HSE06 hybrid DFT run on orthorhombic Re3CrN2 in Amm2 finished: computed band gap = 0.00 eV
HSE06 hybrid DFT run on Ba4TiO6 in I4/mmm finished: computed band gap = 3.18 eV
r2SCAN meta-GGA run on La12MgSi5 in Immm finished: crystallographic density Dx = 5.42 g/cc, decomposition energy (negative if stable) = 45 meV atom⁻¹, cohesive energy Ec = 4.49 eV/atom, density of states at the Fermi level = 0.82 per eV per atom
r2SCAN meta-GGA run on PdSn in Pnma, (210) surface finished: γ_surf = 1.10 J m-2
r2SCAN meta-GGA run on triclinic rubidium niobate finished: magnetization M = 0.00 μ_B/atom
r2SCAN meta-GGA run on hexagonal Rh3Ni2Ca in P6/mmm, neutral vacant calcium site (Va_Ca), Ca-rich finished: defect formation energy = 5.00 eV
r2SCAN meta-GGA run on hexagonal AlInO3 (10-10) in P63mc finished: γ_surf = 1.44 J m-2
r2SCAN+rVV10 run on In2ZrSe2 in P-3m1 finished: heat of formation = -0.83 eV/atom
HSEsol run on monoclinic Ga4As2O9 in P2/m finished: computed minimum direct band gap = 4.24 eV, computed Eg (with SOC) = 4.24 eV, crystallographic density Dx = 5.36 g/cc, decomposition energy (negative if stable) = 41 meV atom⁻¹
DFT (PBEsol) run on BaRu2SiC in Cmcm finished: magnetization M = 0.00 μ_B/atom
HSEsol run on lithium niobate-type magnesium metagermanate finished: computed minimum direct band gap = 5.03 eV, crystallographic density Dx = 5.22 g/cc, decomposition energy (negative if stable) = 69 meV atom⁻¹; vs observed: MgGeO3 (Pbca): optical gap = 5.68 eV (polycrystal, 295 K, diffuse reflectance); MgGeO3 (ilmenite, R-3): density = 4.97 g/cm³
LDA against the same mixture relaxed again run on La2MgSi2 in P4/mbm, compare: mixture finished: LDA energy relative to the mixture of competing phases = -45 meV atom⁻¹
DD-RSH-CAM, as a correction to r2SCAN+rVV10 run on tetragonal InBeMgCuTe4 (110) in I-4 finished: E_vac − E_VBM (DD-RSH-CAM) = 5.77 eV, DD-RSH-CAM electron affinity = 3.47 eV
HSE06 hybrid DFT run on monoclinic GdSb11As12Te36 in Cm finished: computed band gap = 0.69 eV
r2SCAN meta-GGA run on triclinic AuY3O6 in P-1 finished: bulk modulus K = 154 GPa
r2SCANh run on triclinic IrIn14La16TlO48 in P-1 finished: crystallographic density Dx = 7.44 g/cc
r2SCAN meta-GGA run on tetragonal calcium nitride fluoride (Ca2NF) in I41/amd finished: heat of formation = -2.27 eV/atom
r2SCAN meta-GGA run on Ti6Ru7Al in R-3, (21-34) surface finished: γ_surf = 3.00 J m-2
r2SCAN meta-GGA run on rhombohedral Zn3CuMg2 (01-12) in R-3m finished: γ_surf = 1.22 J m-2
r2SCAN+rVV10 run on AcI3 in P21/m, (201) surface finished: γ_surf = 0.11 J m-2
r2SCAN meta-GGA run on rhombohedral AuCa2O2Cl in R-3m finished: crystallographic density Dx = 5.05 g/cc, decomposition energy (negative if stable) = 0 meV atom⁻¹, cohesive energy Ec = 4.79 eV/atom
r2SCAN+rVV10 run on Li3CuCd6 in P21/m finished: heat of formation = -0.15 eV/atom
r2SCAN meta-GGA run on double perovskite ScSr2SbO6 in P21/c finished: magnetization M = 0.00 μ_B/atom
r2SCAN+rVV10 run on monoclinic In15MnTe7Se16I in Cm finished: crystallographic density Dx = 4.97 g/cc, decomposition energy (negative if stable) = 24 meV atom⁻¹, cohesive energy Ec = 3.22 eV/atom
r2SCAN meta-GGA run on monoclinic TaIrSr2O6 (110) in P21/c finished: γ_surf = 1.66 J m-2
DD-RSH-CAM run on carbon dioxide phase V finished: computed lowest direct band-to-band transition energy minus band gap in DD-RSH-CAM = 0.16 eV
r2SCAN+U run on triclinic W8Sn8O33 in P1 finished: heat of formation = -1.96 eV/atom
HSE06 hybrid DFT run on orthorhombic beryllium silicon nitride (BeSiN2) in Pna21 finished: heat of formation = -1.31 eV/atom
r2SCAN meta-GGA run on rhombohedral Pd16Zr6Si7 (21-31) in R3m finished: γ_surf = 1.65 J m-2
r2SCAN meta-GGA run on triclinic CuGeP14 in P-1 finished: magnetization M = 0.00 μ_B/atom
HSE06 hybrid DFT run on monoclinic WTl2O6 in P21/c finished: computed minimum direct band gap = 2.72 eV
r2SCAN+rVV10 run on tetragonal BiPd5S2 in I4/mmm finished: G-modulus = 19 GPa, E = 51 GPa